* germanium ditelluride (I$\bar{4}$2d, #122): WC c$_{44}$ 24.72 GPa, Poisson's ratio (Hill) 0.217, polycrystalline longitudinal sound velocity 2.833 km/s, polycrystalline shear wave velocity 1.703 km/s, θ$_D$ from the mean sound velocity 177.4 K
* S (P21/c): GW (G₀W₀@r2SCAN) calculated bandgap energy 4.06 eV; vs experimental value: S (orthorhombic, Fddd): band gap 2.6 eV
* Rb$_2$ZnCdAs$_2$ (P$\bar{4}$m2, #115), at the lattice parameters of Cs$_2$ZnCdAs$_2$: M11-L calculated bandgap energy 0.22 eV
* Al3N2As (Cmc21), +1.5% biaxial strain in the (001) plane: HSE cell length a 10.44 Å, lattice parameter b 5.892 Å, unit-cell edge length c 5.325 Å, density 3.730 g cm⁻³, nearest-neighbor distance averaged over all atoms 2.012 Å, shortest bond length from N to its first coordination sphere 1.915 Å
* Zr2Al3 (Fdd2), -1% biaxial strain in the (001) plane: r²SCAN atomic volume 18.3 Å3/atom
* La$_3$Ru$_2$Sn$_3$ (C2/m, #12): HSE θ$_D$ from the mean sound velocity 238.4 K
* Ga$_4$SeTe$_5$ (Imm2, #44): r²SCAN formation energy -0.15 eV/atom
* CdHgSSe (P3m1, #156), -2.4% (0001) biaxial strain: PBEsol+D3(BJ) strain energy 7.370 meV/atom, average in-plane stress (tensile positive) -1.863 GPa
* In$_5$P$_2$As$_3$ (I$\bar{4}$m2, #119), +1.6% (110) biaxial strain: revPBE0 (remark: doubtful: the k-mesh, or the interpolation on it, may be too coarse) calculated bandgap energy 1.20 eV; vs experimental value: In5P2As3 (alloy, F-43m): band gap 0.79 eV (film, 77 K, photoluminescence)
* ScFeC2 (Amm2): SevenNet-0 (machine-learned potential) formation energy -0.37 eV/atom
* LaNiO3 (P4/mbm): r²SCAN net spin moment 0.20 Bohr magnetons per atom
* PbSrTi$_2$O$_6$ (P4/mmm, #123), at a pressure of 4 GPa: mBJ (remark: doubtful) m$_e$* 0.82 m0